AM05 run on L12 Ir3Nb, +1.5% biaxial strain in the (001) plane finished: density of states within about 0.2 eV of the Fermi energy = 0.418 states/eV per atom, average vF = 5.858 10⁵ m/s, E_strain = 12.00 meV per atom, mean in-plane stress (negative in compression) = 8.677 GPa
vdW-DF2 run on Cs3SO4Br [P-43m] finished: conduction-band effective mass = 0.42 mₑ
r2SCAN+D3(BJ) run on SiP [R-3m], +2% biaxial strain in the (0001) plane, other dimensions held finished: computed electronic band gap = 0.6 eV; vs experiment: unstrained SiP (Cmc21): band gap 1.71 eV
r2SCAN+D3(BJ) run on tin zirconium selenide Sn2ZrSe6 [R-3] finished: formation energy per atom = -0.7 eV per atom
PET-MAD-S 1.6 (machine-learned potential) run on wurtzite ZnTe, -1.2% biaxial strain in the (10-10) plane finished: E_strain = 2.305 meV per atom, mean in-plane stress (negative in compression) = -1.104 GPa
PET-OMat-S (machine-learned potential) run on Cd5SSe4 [R3m] finished: elastic tensor component C44 = 13.41 GPa, Poisson's ratio νH in the Hill approximation = 0.347, longitudinal wave speed cL in a polycrystal = 3.579 km/s, transverse acoustic velocity vT in polycrystalline form = 1.732 km/s, elastic Debye temperature θD = 188.3 K
PET-OMAD-S (machine-learned potential) run on cesium sodium selenide CsNaSe [P-6m2] finished: K0 = 18 GPa
PBEsol run on Sc-Hf-Cu compound Sc4HfCu [P4/mmm] finished: density of states within about 0.2 eV of the Fermi energy = 1.284 states/eV per atom, G_VRH = 37.61 GPa, Hill-averaged Young's modulus = 95.69 GPa, elastic tensor component C11 = 124.5 GPa, elastic tensor component C12 = 36.03 GPa, elastic tensor component C13 = 50.15 GPa
r2SCAN run on WMoRu4Cu2 [Amm2] finished: formation energy per atom = 0.1 eV per atom
PBEsol run on spinel Zn2SiO4 finished: highest Γ-point phonon frequency of the simulation cell = 802.4 1/cm
r2SCAN run on lanthanum silver oxide La2Ag2O5 [C2/m], -1.5% biaxial strain in the (100) plane finished: volume per atom = 15 Å^3/atom
r2SCAN run on Na2PbCl4 [Cmmm] finished: volume per atom = 27 Å^3/atom